We ran DFT-PBEsol on Mn2FeCo4Ni5 (Pmm2) (+3% biaxial strain parallel to (001), zero out-of-plane strain) and found that its net spin moment is 1.4 μB/atom.
When LuInO3 (R3c) (with the lattice vectors of LuBiO3) is calculated with hybrid DFT (HSE06), the single-crystal elastic constant C44 is 27.57 GPa, the ν_H is 0.238, the isotropic aggregate V_P is 3.706 km s⁻¹, the speed of sound (shear waves, polycrystal) is 2.174 km s⁻¹ and the θ_D from the mean sound velocity is 286.2 K.
We ran PBEsol+DMFT on PbBi3Fe3TiO12 (R3) and found that its largest screened d-shell local moment in the paramagnetic phase is 4.691 Bohr magnetons and its maximum instantaneous local moment of a d shell is 4.721 Bohr magnetons.
We ran HSE06+BSE on AuCN (P6mm) and found that its median ħω of optical transitions is 4.707 eV.
When alpha-TeO2 is calculated with SevenNet-0 (machine-learned potential), the V/N is 16 Å^3/atom. Experimentally, it has a volume of 14.66 Å³/atom (diffraction).
We ran PET-MAD-S 1.6 (machine-learned potential) on ordered NbSn1.5Ge0.5 (Fdd2) (+1.2% uniaxial deformation along [001]) and found that its strain energy per atom is 0.474 meV atom⁻¹ and its longitudinal stress in uniaxial tension (+) or compression (−) is 0.770 GPa.
When Ba2OTe (P4/nmm) ((001) biaxial strain, ε = -2%) is calculated with MACE-MPA-0+D3(BJ) (machine-learned potential), the V/N is 31 Å^3/atom. As measured, unstrained Ba2OTe (P4/nmm) has a volume of 31.49 Å³/atom (200 K, diffraction).
When KIn2TiCl6 (R3) is calculated with DFT (r2SCAN) (remark: doubtful: it includes the strain energy of another functional's geometry), the formation enthalpy is -1.6 eV per atom.
We ran DFT (LDA) on CrB-type MnB ((001) biaxial strain, ε = +2%) and found that its density of states N(E) averaged over approximately E_F ± 0.2 eV is 0.784 states/eV per atom, its average Fermi velocity is 2.389 10⁵ m/s, its near-E_F spin polarization is 25.10 % and its largest local spin magnetic moment μ_spin is 1.592 Bohr magnetons.
When Zr4NiGaN2 (P-6m2) (+1.5% biaxial strain parallel to (0001), zero out-of-plane strain) is calculated with SOGGA, the density of states N(E) averaged over approximately E_F ± 0.2 eV is 0.696 states/eV per atom, the strain energy per atom is 7.869 meV atom⁻¹ and the ⟨σ_∥⟩ (tension positive) is 5.450 GPa.
We ran GW (G0W0@r2SCAN) on ordered PbS0.4Se0.2Te0.4 (I4mm) and found that its calculated lowest direct band-gap energy E_dir is 1.011 eV and its median ħω of optical transitions is 2.921 eV.
We ran DFT (r2SCAN) on Ba3Mg2Cu2Sb4 (P-3m1) and found that its hole effective mass (harmonic mean over directions) is 0.155 m0, its isotropic shear modulus μ (Hill approximation) is 30.04 GPa, its VRH-averaged elastic modulus E is 73.26 GPa, its single-crystal elastic constant C11 is 89.89 GPa and its single-crystal elastic constant C12 is 26.99 GPa.
When ZrTiO4 (P-421m) is calculated with evGW0@r2SCAN, the calculated lowest direct band-gap energy E_dir is 4.436 eV. Measurements on ZrTiO4 (alloy, Pbcn) find a band gap of 3.65 eV (diffuse reflectance at room temperature).
When Ba5Ga6 (P-6m2) (with the lattice vectors of Ba5Al6) is calculated with LDA+SOC, the calculated energy band gap is 0.0 eV.
We ran DFT (r2SCAN) on K2MgCl2I2 (I4/mmm) (at 1.5 GPa) and found that its calculated energy band gap is 4.5 eV.
When CoPt2Ni8 (C2/m) is calculated with DFT-PBEsol, the mean bond length between the Co site and its 12 nearest neighbours is 2.469 Å.
When ZrSnSe4 (Imm2) is calculated with r2SCAN+rVV10, the formation enthalpy is -0.9 eV per atom.
We ran AM05 on HfPdFeGa (I-4m2) and found that its density of states N(E) averaged over approximately E_F ± 0.4 eV is 0.642 states/eV per atom and its largest local spin magnetic moment μ_spin is 1.369 Bohr magnetons.
When Bi6Se5 (C2/m) is calculated with DFT (r2SCAN), the V/N is 30 Å^3/atom.
We ran rSCAN on HfWO5 (C2/m) (+1% uniaxial deformation along [001]) and found that its calculated energy band gap is 2.0 eV.
We ran DFT (r2SCAN) on Ti5MnRh4 (P4/mmm) and found that its unit-cell parameter a is 2.981 Å, its cell parameter along the c axis is 16.16 Å, its density is 8.159 g/cm3 and its average nearest-neighbour interatomic distance is 2.624 Å.
We ran DFT-PBEsol on Rb2CuNiCl6 (P-3m1) ((0001) biaxial strain, ε = +2%) (remark: doubtful: the average over energy may be far from the value at the Fermi level itself, and can even change the other way) and found that its density of states N(E) averaged over approximately E_F ± 0.2 eV is 0.788 states/eV per atom.
When Ti3Nb4N7 (R-3m) is calculated with PET-OMat-S (machine-learned potential), the V/N is 10 Å^3/atom.
We ran DFT (r2SCAN) on tetragonal GeO2 (remark: doubtful: two programs disagree under PBEsol) and found that its formation enthalpy is -1.8 eV per atom. In experiments on it, the formation enthalpy is -580.1 kJ/mol (298.15 K).